- Ge2TaZr [P4/mmm, No. 123]: PBEsol incompressibility 141 GPa
- NbIr2Al [P4/mmm]: PBEsol V/N 14 Å^3/atom
- Li8OTe3 [Pm-3m, No. 221]: PBE effective mass of electrons 0.38 m0
- rock-salt scandium monoselenide [Fm-3m, No. 225], +1.5% axial strain in the [110] direction: PBE V/N 21 Å^3/atom [measured: unstrained ScSe (Fm-3m): volume = 20.09 Å³/atom (diffraction)]